According to PET-OMat-S (machine-learned potential), PtAu2 (P-3m1, #164) has an average volume per atom of 17.0 Å3/atom.
At the r2SCAN+rVV10+SOC level, ordered ZnTe0.5Se0.5 (P4mm, #99) shows an average volume per atom of 24.8 Å3/atom.
According to DFT (PBEsol), Sr2ZnAl3 (Cm, #8) has an average volume per atom of 23.9 Å3/atom.
According to r2SCAN+D3(BJ)-ATM, Pd3Ag4 (Immm, #71) has an average volume per atom of 16.0 Å3/atom.
Experiment gives Ba3SiI2 (Fddd) a volume of 43.50 Å³/atom (diffraction). At the DFT (PBEsol) level, Ba3SiI2 (Fddd, #70) shows an average volume per atom of 41.9 Å3/atom.
At the PET-OMat-S (machine-learned potential) level, TaMo2Si6 (C2/m, #12) shows an average volume per atom of 14.0 Å3/atom.
According to DFT (r2SCAN), Mg2GeSnN4 (I-4, #82) has an average volume per atom of 12.8 Å3/atom.
At the DFT (PBEsol) level, In3GaPAs3 (P1, #1) shows an average volume per atom of 26.1 Å3/atom.
At the DFT (PBEsol) level, HfTiV2N4 (R3m) shows an average volume per atom of 9.4 Å3/atom.
At the DFT (PBEsol) level, MgNi6Ge6 (P6/mmm) shows an average volume per atom of 13.1 Å3/atom.
Experimentally, RuSe2 (Pa-3) has a volume of 17.41 Å³/atom (diffraction). According to rev-vdW-DF2, ruthenium diselenide (RuSe2) (C2/m, #12) has an average volume per atom of 19.6 Å3/atom.
At the DFT (r2SCAN) level, LaY5P6 (C2/m) shows an average volume per atom of 23.8 Å3/atom.
According to DFT (PBEsol), RuNi4 (Immm, #71) has an average volume per atom of 11.0 Å3/atom.
According to hybrid DFT (HSE06), Ta4Mn6NiAu (P-3m1, #164) has an average volume per atom of 13.4 Å3/atom.
According to PET-OMAD-S (machine-learned potential), GeSi5 (Pmn21, #31) has an average volume per atom of 20.4 Å3/atom.
According to hybrid DFT (HSE06), Ca2MgRh2 (C2/m, #12) has an average volume per atom of 21.3 Å3/atom.
According to DFT (r2SCAN), Sc4TaP3N2 (Imm2) has an average volume per atom of 15.3 Å3/atom.
At the MACE-MPA-0 (machine-learned potential) level, ScIn3Bi2O4 (Amm2, #38) shows an average volume per atom of 19.3 Å3/atom.
According to PET-OMAD-S (machine-learned potential), Ba3Au4Cu2 (C2/m, #12) has an average volume per atom of 26.1 Å3/atom.
According to PET-MAD-S 1.6 (machine-learned potential), Y5ScRh3Pd3 (Imm2, #44) has an average volume per atom of 20.1 Å3/atom.
According to vdW-DF, K2LiAgSe2 (P-4m2) has an average volume per atom of 27.2 Å3/atom.
At the hybrid DFT (HSE06) level, Sc3FeAg2 (Cmmm, #65) shows an average volume per atom of 18.5 Å3/atom.
According to PET-OMat-S (machine-learned potential), FeRu3Ga2 (Amm2, #38) has an average volume per atom of 13.6 Å3/atom.
At the r2SCAN-L level, BeCd3TeSe3 (R3m, #160) shows an average volume per atom of 27.2 Å3/atom.